First-principles data

With HSE06+BSE, we obtain for CaWO4 [I41/a] (under +2.25% shear between [110] and [001]) an electron–hole binding energy of the lowest direct excitonic state of 1.495 eV, an excitation energy of the lowest-lying bright excitonic state of 4.651 eV and a BSE refractive index at 589 nm of 2.018. Experiment gives unstrained CaWO4 (scheelite, I41/a) a refractive index of 1.918 (at 589 nm).
With HISS, we obtain for Na2SnGeCl6 [R3] (in the Na2SnGeBr6 lattice) (remark: doubtful: a control may not isolate what it is meant to, or may not be quite as described; without LO-TO splitting) a maximum zone-center phonon frequency (no LO-TO splitting) of 319 cm⁻¹.
With HSE06, we obtain for TiTa4NbC6 [P3m1] (remark: doubtful: it includes the strain energy of another functional's geometry) an E_f of -0.80 eV/atom.
Calculations on Fr2MoAgBr6 [Fm-3m] with r²SCAN yield an average electron effective mass of 0.38 m_0.
Calculations on RbCdYBr3Cl3 [P1] with PET-MAD-S 1.6 (machine-learned potential) yield a bulk modulus B_0 of 13 GPa.
With GGA-PBEsol, we obtain for Sn4S3Te [C2/m] a minimum optical phonon frequency ω_min at the Γ point (imaginary modes negative) of -39.12 cm⁻¹.
With GGA-PBEsol, we obtain for Mg7S3Te4 [Imm2] a minimum optical phonon frequency ω_min at the Γ point (imaginary modes negative) of 31.38 cm⁻¹.
With PET-OMat-S (machine-learned potential), we obtain for LiFeI4 [I-4] (remark: not the ground state; without LO-TO splitting) a maximum zone-center phonon frequency (no LO-TO splitting) of 253 cm⁻¹.
With rVV10, we obtain for SiSSe [C2/m] ((001) plane strained biaxially by -4.5%) (remark: without LO-TO splitting) a maximum zone-center phonon frequency (no LO-TO splitting) of 561 cm⁻¹.
Calculations on Mg2Cd2HgTe5 [R3m] with LDA yield a calculated band-gap energy of 0.38 eV.
Calculations on FeGa [Pm-3m] with GGA-PBEsol yield an average volume per atom of 11.6 Å3/atom. As measured, FeGa (R-3m) has a volume of 13.33 Å³/atom (diffraction).
Calculations on SrInBi2 [C2/m] with HSE06 yield a calculated band-gap energy of 0.00 eV.